DFT results

## α-Zr (P63/mmc)
MS2 results
electronic density of states near the Fermi level (within about 0.2 eV): 0.952 states/eV per atom

## hexagonal Hf9Ru4Ni (#194)
DFT (PBE) results
largest local magnetic moment (spin contribution): 0.000 μB

## rhombohedral lead zirconate titanate 50/50 (#160)
DFT (PBE) results
volume per atom: 13.9 Å^3/atom

## cubic Ag2CoAl (#225)
MACE-MPA-0 (machine-learned potential) results
volume per atom: 15.2 Å^3/atom

## BaSrHf2O6 (I-42m)
PBEsol0 results
calculated smallest direct gap: 6.031 eV

## cubic LiPdGa2 (#225), +1.6% (001) biaxial strain
PET-MAD-S 1.6 (machine-learned potential) results
volume per atom: 14.3 Å^3/atom
experiment: unstrained LiPdGa2 (Fm-3m): volume = 13.87 Å³/atom (diffraction)

## Ti3S2Se4, nanosheet
DFT (PBEsol) results
calculated E_gap: 0.00 eV

## orthorhombic barium zinc oxysulfide (#63)
r²SCAN+D3(BJ)-ATM results
heat of formation: -2.11 eV/atom

## trigonal Ga2B4N5As (#156)
SCAN results
electronic density of states near the Fermi level (within about 0.4 eV): 0.175 states/eV per atom

## trigonal Ge5Si7 (#156)
GFN1-xTB (tight binding) results
volume per atom: 23.0 Å^3/atom

## trigonal TiWN (#156), +3% axial strain in the [0001] direction
revTPSS results
electronic density of states near the Fermi level (within about 0.2 eV): 0.464 states/eV per atom
average band velocity magnitude at EF: 5.091 10⁵ m/s

## Sb2SeTe2, sheet, +0.5% biaxial strain in its plane
HSE06@PBE results
remark: doubtful
calculated smallest direct gap: 1.311 eV

## hexagonal Cu2OSe (#187), pressure: 6 GPa
PBE+D3(BJ) results
calculated E_gap: 0.00 eV

## thortveitite-type YPS, +1.5% axial strain in the [010] direction
r²SCAN+D3(BJ) results
volume per atom: 13.0 Å^3/atom
experiment: unstrained Y2Si2O7 (C2/m): volume = 12.91 Å³/atom (100 K, diffraction)

## tetragonal MoCo2Al (#123)
r2SCAN meta-GGA results
electronic density of states near the Fermi level (within about 0.2 eV): 0.411 states/eV per atom
average band velocity magnitude at EF: 4.491 10⁵ m/s

## rhombohedral yttrium indate (#155)
DFT (PBE) results
remark: without LO-TO splitting
maximum zone-center phonon frequency (no LO-TO splitting): 560 cm^-1
experiment: YInO3 (P63cm): highest zone-centre phonon = 611 cm⁻¹ (powder, 295 K, Raman)

## tetragonal SrFe2ZrO6 (#123)
rigid-ion Morse (force field) results
lowest optical-branch frequency at the BZ center (negative for an imaginary mode): -183.4 cm^-1

## HfZrSi2O8 (I-4m2), -0.5% biaxial strain in the (110) plane
DFT (PBE) results
remark: doubtful
me*: 2.01 m_0

## trigonal AuCu2 (#164), -1% axial strain in the [0001] direction
PET-OMAD-S (machine-learned potential) results
E_strained − E_unstrained: 0.692 meV atom⁻¹
uniaxial normal stress (compression negative): -1.629 GPa

## orthorhombic SiTeO4 (#65)
DFT (PBEsol) results
calculated smallest direct gap: 0.843 eV

## WMo3O12 (Pm)
DFT-LDA results
remark: doubtful: it includes the strain energy of another functional's geometry
heat of formation: -2.36 eV/atom

## antifluorite dimagnesium silicide
DFT (PBE) results
volume per atom: 21.5 Å^3/atom
experiment: volume = 21.22 Å³/atom (diffraction)

## ScIn2GaO6 (R3), -1.2% biaxial strain in the (0001) plane
SevenNet-l3i5 (machine-learned potential) results
lowest optical-branch frequency at the BZ center (negative for an imaginary mode): 130.9 cm^-1

## orthorhombic IrNi3Si8 (#65)
DFT (PBEsol) results
electronic density of states near the Fermi level (within about 0.4 eV): 0.254 states/eV per atom